Computed values

[hybrid DFT (HSE06)] CuLa2CsSe6 (C2/m): calculated band gap = 0.72 eV
[hybrid DFT (HSE06)] ScTlF4 (I4/mcm): calculated band gap = 5.64 eV
[hybrid DFT (HSE06)] ZrHfO2S2 (R-3m): calculated band gap = 2.04 eV
[hybrid DFT (HSE06)] YNaS4 (P4/nbm): calculated band gap = 1.93 eV
[hybrid DFT (HSE06)] rhombohedral indium(III) oxide: calculated band gap = 2.74 eV; vs measured: band gap 3.0 eV (corundum type, approximate)
[hybrid DFT (HSE06)] Li5KP2 (R-3m): calculated band gap = 1.65 eV
[r2SCAN+rVV10] AgInSe2 (silver indium diselenide) (Ibam): calculated band gap = 0.93 eV; vs measured: AgInSe2 (chalcopyrite, I-42d): band gap 1.23 eV
[r2SCAN+U] MnPdO3 (R-3): calculated band gap = 0.63 eV
[r2SCAN+U] V2CrLiO4 (P2/c): calculated band gap = 1.28 eV
[r2SCAN+rVV10] SnTe (Cmc21): calculated band gap = 0.37 eV; vs measured: SnTe (NaCl type, Fm-3m): band gap 0.18 eV (300 K)
[hybrid DFT (HSE06)] Na5RbO3 (P4/nmm): calculated band gap = 3.16 eV
[hybrid DFT (HSE06)] Mg4KAs3 (R-3m): calculated band gap = 1.57 eV
[r2SCAN+rVV10] MnLiSb (P4/nmm): calculated band gap = 0.57 eV
[DFT (r2SCAN)] NiW2B2 (P4/mbm): calculated band gap = 0.00 eV
[DFT (PBEsol)] PaBaCsO4 (I4mm): calculated band gap = 3.17 eV
[DFT (r2SCAN)] Cd4NaSb3 (R-3m): calculated band gap = 0.00 eV
[r2SCAN+U] LaFe4Al3O12 (P1): calculated band gap = 2.46 eV
[DFT (PBE)] Li2SO4 (lithium sulphate) (I-42d): calculated band gap = 6.01 eV
[r2SCAN+rVV10] NaMnGe2O6 (C2/c): calculated band gap = 0.91 eV
[r2SCANh] InKSe2 (R-3m): calculated band gap = 2.18 eV; vs measured: InKSe2 (C2/c): band gap 2.71 eV (film, UV/visible spectroscopy)
[r2SCAN+U] Be2FeP2O8 (C2): calculated band gap = 3.33 eV
[hybrid DFT (HSE06)] Lu2O5Se (Cc): calculated band gap = 4.58 eV
[hybrid DFT (HSE06)] CuY2NaS4 (C2/m): calculated band gap = 0.88 eV
[hybrid DFT (HSE06)] SiH3I (P21/c): calculated band gap = 5.10 eV
[DFT (PBE)] HfBaCl6 (Fddd): calculated band gap = 4.03 eV
[DFT (r2SCAN)] BeCaO2 (Pna21): calculated band gap = 5.03 eV
[hybrid DFT (HSE06)] Tl3VO4 (thallium(I) orthovanadate) (I-43m): calculated band gap = 3.13 eV
[hybrid DFT (HSE06)] Li3SbSI4 (P21): calculated band gap = 2.88 eV
[HSEsol] K2AuSb (Cmcm): calculated band gap = 1.38 eV
[DFT (r2SCAN)] WScF6 (Fm-3m): calculated band gap = 1.78 eV
[hybrid DFT (HSE06)] AlPO4 (C222): calculated band gap = 7.38 eV; vs measured: AlPO4 (phase not stated): optical gap 8.1 eV
[hybrid DFT (HSE06)] CuLuSe2 (P3m1): calculated band gap = 2.08 eV